| crystal | space group | system | experiment | theory | result |
|---|---|---|---|---|---|
| Heusler GdPd₂Sn | - | compare: structure | - | PBEsol | GGA-PBEsol atomic volume 19.05 Å³/atom; E_form at the PBEsol level -0.851 eV per atom; PBEsol max. site moment 6.96 Bohr magnetons |
| AuInLaPdSn | #129 | - | - | PBE | E_form -0.7 eV per atom |
| BBiO₃ | #33 | - | - | DD-r2SCANH with spin-orbit coupling | bandgap difference (lowest direct − fundamental, DD-r2SCANH) 0.03 eV |
| Cl₆Li₂Mo | #148 | - | - | r2SCAN+U+rVV10 | theoretical min. direct gap 1.27 eV |
| half-Heusler AsMnNi | - | - | - | PBE | ρ 7.00 g/cc; energy relative to competing phases 24 meV atom⁻¹; cohesive energy Ec 4.09 eV per atom; N(EF) 0.28 per eV per atom |
| Co₃Fe₆Ge₃O₁₆ | #8 | - | - | r2SCAN+U | ρ 5.48 g/cc; energy relative to competing phases 38 meV atom⁻¹ |
| MgNNa | #57 | - | - | r2SCAN | net magnetization 0.0 μ_B/atom |
| KNb₃O₁₀Ra₂ | #36 | - | - | HSE06 | net magnetization 0.0 μ_B/atom |
| Cl₂CsI | #166 | - | formation enthalpy = -511 kJ/mol (powder, reaction calorimetry with aqueous silver nitrate) | PBE | E_form -1.2 eV per atom |
| Cu2CdSiSe4 | Pmn21 | - | - | r2SCAN | volume 22 Å³/atom |
| K2LiInF6 | P-3m1 | - | - | PBE0 | E_form -2.8 eV per atom |
| I₂Mn₃Pt₂Te₆ | #164 | - | - | r2SCAN+rVV10 | E_form -0.5 eV per atom |
| Cs₂S₃Ti | #63 | - | - | HSEsol | theoretical min. direct gap 2.18 eV; ρ 3.77 g/cc |
| Cs2GeIF5 | P-6 | - | - | r2SCANh | theoretical energy band gap 4.1 eV |
| HoLuS3 | Cmcm | - | - | r2SCAN+rVV10 | E_form -2.4 eV per atom |
| Ta5Fe3Ir2Sb5 | Imm2 | - | - | PBE | net magnetization 0.0 μ_B/atom |